Simulation summary

When NbRe2 (P-3m1) is calculated with DFT (PBEsol), the volume is 15.4 Å³/atom. We ran DFT-LDA on fluorite CdF2 (Fm-3m) and found that its volume is 12.4 Å³/atom. In experiments on it, the volume is 13.03 Å³/atom (diffraction). When BaCd (Pm-3m) is calculated with DFT-LDA, the volume is 33.5 Å³/atom. When AlGaP2 (P3m1) (+2% equibiaxial strain in (0001)) is calculated with rev-vdW-DF2, the volume is 21.3 Å³/atom. When Ca2MgPd2 (Immm) is calculated with DFT-LDA, the volume is 21.2 Å³/atom. When Pt2TeS (Fmmm) is calculated with DFT-LDA (remark: doubtful: it relaxed to a cell whose proportions differ from the given one's by over 8%), the volume is 20.9 Å³/atom. We ran PET-MAD-S 1.6 (machine-learned potential) on zinc blende SZn and found that its volume is 19.6 Å³/atom. As measured, it has a volume of 19.78 Å³/atom (diffraction). We ran optB88-vdW on Br4Cl2Cs2Sn (I4/mmm) and found that its volume is 34.3 Å³/atom. We ran PET-OMAD-S (machine-learned potential) on hexagonal close-packed Zr (P = 1.5 GPa) and found that its volume is 22.1 Å³/atom. Experiment gives Zr (P63/mmc) at ambient pressure a volume of 23.28 Å³/atom (diffraction). We ran PBE+D4 on rock salt CaS (+2% uniaxial strain parallel to [001]) and found that its volume is 23.0 Å³/atom. In the lab, unstrained CaS (Fm-3m) shows a volume of 23.03 Å³/atom (diffraction). We ran DFT (PBEsol) on AlInN2 (P3m1) and found that its volume is 12.9 Å³/atom. We ran r2SCAN meta-GGA on InTe (Fm-3m) (at 3 GPa) and found that its volume is 28.6 Å³/atom. Experimentally, InTe (Fm-3m) at ambient pressure has a volume of 29.22 Å³/atom (diffraction). We ran DFT (PBE) on Al2Cu (Cmcm) and found that its volume is 14.6 Å³/atom. Measurements on Al2Cu (I4/mcm) find a volume of 14.96 Å³/atom (diffraction). When Te2TlY (R-3m) is calculated with DFT-LDA, the volume is 31.5 Å³/atom. We ran GFN1-xTB (tight binding) on 2H-CGe (-1% equibiaxial strain in (0001)) and found that its volume is 12.2 Å³/atom. When C3Ti2V (I4/mmm) is calculated with DFT-LDA, the volume is 9.3 Å³/atom.